DFT results

[SevenNet-0 (machine-learned potential)] ordered Sn0.75Si0.25 [No. 115]: compression modulus = 48 GPa
[PET-OMat-S (machine-learned potential)] Hf2Nb2VN5 [No. 139]: compression modulus = 267 GPa
[GGA-PBEsol] scheelite-type YAsO4: compression modulus = 156 GPa; vs measured: bulk modulus = 149 GPa (powder, 295 K, synchrotron XRD in a diamond-anvil cell)
[MACE-MPA-0 (machine-learned potential)] HgPbSTe [No. 156]: compression modulus = 29 GPa
[PBE+D3(BJ)] PtTe2 [P-3m1]: compression modulus = 72 GPa
[PBE+D3] MgSnN2 [No. 160]: compression modulus = 109 GPa
[PET-MAD-S 1.6 (machine-learned potential)] W2MoSe9 [No. 65]: compression modulus = 65 GPa
[r²SCAN] ordered Si0.5Ge0.5 [No. 44]: compression modulus = 86 GPa
[PET-OMat-S (machine-learned potential)] YInAlN3 [No. 156]: compression modulus = 171 GPa
[PET-OMAD-S (machine-learned potential)] GeSn4C [No. 156]: compression modulus = 54 GPa
[BLYP] B2 AlRh [Pm-3m]: compression modulus = 167 GPa
[GGA-PBEsol] Al3P2As [No. 156]: compression modulus = 82 GPa
[SevenNet-0 (machine-learned potential)] ordered Ta1.6Nb0.4B [No. 12]: compression modulus = 168 GPa
[PET-OMat-S (machine-learned potential)] ordered In0.5Al0.5As0.5Sb0.5 [No. 25]: compression modulus = 49 GPa
[PET-OMat-S (machine-learned potential)] In3Ga2AlP6 [No. 156]: compression modulus = 67 GPa
[PET-OMat-S (machine-learned potential)] Ru2CoNiSi8 [No. 10]: compression modulus = 157 GPa
[SevenNet-l3i5+D3(BJ) (machine-learned potential)] MgZnGe2O6 [Pmc21]: compression modulus = 203 GPa
[SevenNet-l3i5 (machine-learned potential)] CoPd2Ni [Cm]: compression modulus = 182 GPa
[PET-OMAD-S (machine-learned potential)] Mo2Pd3 [No. 63]: compression modulus = 239 GPa
[PET-MAD-S 1.6 (machine-learned potential)] Mg6As3P [R-3m]: compression modulus = 55 GPa
[LDA] ordered CdSnS0.5Se1.5 [No. 160]: compression modulus = 70 GPa
[PET-OMAD-S (machine-learned potential)] ordered Mo0.5W0.5Ge [No. 4]: compression modulus = 205 GPa
[GGA-PBE] CuZnO2 [P-6m2] (remark: doubtful: the cell is unstable against strain in DFT): compression modulus = 147 GPa
[GGA-PBEsol] face-centered cubic Ni: compression modulus = 232 GPa; vs measured: bulk modulus = 177.3 GPa (fcc)
[SevenNet-0 (machine-learned potential)] VZn3 [No. 221]: compression modulus = 119 GPa
[r²SCAN] L21 YCu2In: compression modulus = 94 GPa
[GGA-PBE] ordered Mg0.5Zn0.5Ge2O5 [No. 38]: compression modulus = 163 GPa
[PET-MAD-S 1.6 (machine-learned potential)] NaYF4 [No. 166], fixed NaInF4 cell: compression modulus = 74 GPa
[GGA-PBE] double perovskite Cs2AgInF6 [No. 225]: compression modulus = 40 GPa
[PET-OMAD-S+D3(BJ) (machine-learned potential)] Ga3Se2S [No. 8]: compression modulus = 39 GPa
[PET-OMat-S (machine-learned potential)] RuCoSi4 [P4/mmm]: compression modulus = 156 GPa
[r²SCAN] AgI [No. 225]: compression modulus = 39 GPa; vs measured: bulk modulus = 26 GPa (B1, 298 K, high-pressure phase, extrapolated to zero pressure, Birch-Murnaghan fit with K0' assumed 5.4, high-pressure X-ray diffraction)